LDA (VWN) gives HgZnS2 [P3m1] a calculated minimum direct band gap of 0.275 eV.
DFT (PBEsol) predicts that Li2BiNbSe6 [P4/m] (at 2 GPa) has a density of states N(E) averaged over approximately E_F ± 0.2 eV of 0.352 states/eV per atom.
HSE06@PBE gives orthorhombic germanium monosulfide [Pnma] (ε = +2% along [010], all other strain components zero) a calculated minimum direct band gap of 1.956 eV. Measurements on unstrained GeS (Pnma) find a smallest direct gap of 1.6 eV (single crystal, room-temperature absorption).
PET-MAD-S 1.6 (machine-learned potential) predicts that Zr2Ge2PCl [P4mm] has an incompressibility of 111 GPa.
MACE-MPA-0 (machine-learned potential) gives SnSiO4 [Pc] (under biaxial strain of +2% in the (001) plane) a strain energy per atom of 3.041 meV per atom and an average in-plane stress (tensile positive) of 1.435 GPa.
revTPSS gives Ba2RuSnO6 [P4/mmm] a density of states N(E) averaged over approximately E_F ± 0.2 eV of 0.261 states/eV per atom, a spin polarisation in the vicinity of the Fermi level of -75.26 % and a maximum spin magnetic moment on a single atom of 1.464 μ_B.
DFT (PBEsol) gives RbAu3PI [P3m1] a formation energy from the elements of -0.3 eV/atom.
DFT (PBE) gives In2GaN2As [P3m1] (ε_[0001] = +1%, uniaxial) an average lateral strain of -0.258 %.
DFT-LDA gives ScGe2SbTe5 [P3m1] ((0001) biaxial strain, ε_∥ = +3%, ε_⊥ = 0) a calculated electronic band gap of 0.4 eV.
RPBE gives TaNbNi2Al4 [Cm] (at 7.5 GPa) an average volume per atom of 14 Å^3/atom.
DFT (PBEsol) predicts that LiFeS2O8 [C2/m] (under biaxial strain of -0.75% in the (100) plane) has a maximum spin magnetic moment on a single atom of 3.794 μ_B, a strain energy per atom of 0.495 meV per atom and an average in-plane stress (tensile positive) of -0.814 GPa. As measured, unstrained LiFeS2O8 (P21/c) has an ordered moment of 4.33 μB (for Fe, 1.85 K, neutron powder diffraction).
DFT-LDA predicts that Si5C3Ge2 [Imm2] (at 6 GPa) has a longest C–neighbour distance in the first coordination sphere of 1.954 Å and a volume change of -4.224 %.
SevenNet-l3i5 (machine-learned potential) gives Co3NiSi8 [I4/mmm] (under biaxial strain of +2.25% in the (001) plane) a strain energy per atom of 5.201 meV per atom and an average in-plane stress (tensile positive) of 2.996 GPa.
MACE-MPA-0 (machine-learned potential) gives CoIn2Ni [P4/mmm] (remark: without LO-TO splitting) a highest phonon wavenumber at q = 0 (without LO–TO splitting) of 199 1/cm.
DFT (PBEsol) gives pretulite (scandium phosphate) (ε_[110] = +1.5%, uniaxial) a lattice parameter along the a axis of 6.607 Å, a c-axis lattice parameter of 5.776 Å, a calculated density of 3.687 g/cc, a ⟨d_NN⟩ of 1.648 Å, a minimum first-shell distance around O of 1.546 Å and a longest O–neighbour distance in the first coordination sphere of 1.546 Å. Experiment gives unstrained ScPO4 (I41/amd) a = 6.573, c = 5.792 Å (powder X-ray diffraction). Experiment gives unstrained ScPO4 (pretulite, I41/amd) a density of 3.71 g/cm³ (calculated from X-ray cell).
r2SCAN meta-GGA gives Mn3Bi4O6F6 [I-43m] a magnetization M of 0.3 μB/atom.